Computed values

DFT-PBEsol predicts that Na3HF2 (Immm, No. 71) ([001] axis strained uniaxially by -1.6%) has a total energy per atom referenced to zero strain of 0.668 meV/atom and a uniaxial stress (tension positive) of -1.053 GPa.
DFT (LDA) gives MgTiIrTl (F-43m) a calculated energy gap of 0.8 eV.
DFT-PBEsol gives BaTaO3 (Cmmm, No. 65) (with the lattice vectors of SrTaO3) an electron-phonon resistivity at 300 K of 8 μΩ·cm.
rMS-RPBEl gives RbKHgTe (F-43m, No. 216) a calculated energy gap of 2.2 eV.
MACE-MPA-0 (machine-learned potential) predicts that Pd2InHf (P4/mmm, No. 123) has a minimum optical phonon frequency ω_min at the Γ point (imaginary modes negative) of 71.89 cm^-1.
DFT-PBEsol gives ZnMn2SnO6 (R3, No. 146) (remark: doubtful: the gap is so narrow that the bands may be inverted) an effective mass of electrons of 0.66 m_0.
DFT-r2SCAN gives In2MnCuF6 (Fm-3m, No. 225) (remark: doubtful) a formation energy of -2.1 eV per atom.
PBEsol+SOC predicts that Hf4N (Pm-3m) (-2.25% uniaxial strain along [001]) (remark: without LO-TO splitting) has a highest-frequency Γ mode without LO–TO splitting of 561 cm^-1.
DFT-PBEsol gives CdInPSe (R3m, No. 160) a formation energy of -0.4 eV per atom.
B1WC predicts that MnZnS2 (P-4m2) has a net magnetization of 0.0 μ_B/atom.
PET-OMat-S (machine-learned potential) predicts that InGa2NSb2 (Cm, No. 8) has a V/N of 24 A^3/atom.
DFT-r2SCAN predicts that LaHfIr2 (P4/mmm) has a V/N of 20 A^3/atom.
DFT-HSE06 predicts that ordered W0.5Mo0.5S0.5Se1.5 (Pmn21, No. 31) has a calculated smallest direct gap of 1.726 eV.
DFT-r2SCAN predicts that Sr2K2NiO2S2 (I4/mmm, No. 139) (with the lattice vectors of Sr2K2NiO2Se2) has a density of electronic states g(E) within roughly 0.2 eV on either side of the Fermi level of 0.156 states/eV per atom, a spin polarisation near the Fermi level of -75.57 % and a maximum atom-resolved spin moment of 1.660 Bohr magnetons.
DFT-PBEsol predicts that Ba3HgN2O (P4/mmm, No. 123) (remark: without LO-TO splitting) has a highest-frequency Γ mode without LO–TO splitting of 576 cm^-1.
DFT-PBEsol predicts that Cu2ZnSnS3Se (P1, No. 1) (remark: doubtful: the gap is so narrow that the bands may be crossed or inverted) has a calculated energy gap of 0.1 eV.
DFT-HSE06 gives In3GaP2Sb2 (Cm) (remark: doubtful: the gap is so narrow that the bands may be inverted) an effective mass of electrons of 0.04 m_0.
DFT (LDA) gives Li2O (P42/mnm) (-1.2% biaxial strain in the (110) plane) an average high-frequency dielectric constant of 3.030 and an orientationally averaged refractive index in the long-wavelength limit of 1.741. Experimentally, unstrained Li2O (Fm-3m) has an electronic permittivity of 2.68 (infrared reflectivity) and a refractive index of 1.644 (at 589.3 nm, 293 K).
HSE06@PBE predicts that cadmium diarsenide (I4122, No. 98) has a calculated energy gap of 0.9 eV. In experiments on CdAs2 (I4122), the band gap is 1.0 eV (tetragonal).
DFT-PBEsol predicts that NbRh5 (Cmmm) (remark: without LO-TO splitting) has a highest-frequency Γ mode without LO–TO splitting of 253 cm^-1.
DFT-HSE06 gives Au4SnPbSb4 (C2/m) a calculated energy gap of 0.0 eV.
HISS predicts that MnFePt2Ni8 (C2/m) has a net magnetization of 1.3 μ_B/atom.
DFT-r2SCAN predicts that silicon dioxide (C2221, No. 20) has a unit-cell parameter a of 4.933 Å, a b of 8.820 Å, a c-axis length of 8.209 Å, a crystal density of 2.235 g/cm^3 and a mean nearest-neighbour (NN) spacing of 1.607 Å. Experimentally, it has a = 5.034, b = 8.755, c = 8.212 Å (diffraction, on the paper's own axes) and a density of 2.26 g/cm³ (α-tridymite, natural mineral).
DFT-r2SCAN predicts that MgZn2F6 (P-31m) (at 12 GPa) has a V/N of 10 A^3/atom.